DFT results

Calculations on antiperovskite Sr₃NSb [Pm3̄m] with HSE03 yield a computed bandgap energy of 0.7 eV. As measured, it has an optical gap of 1.15 eV (at an unstated temperature, by diffuse reflectance, on a powder).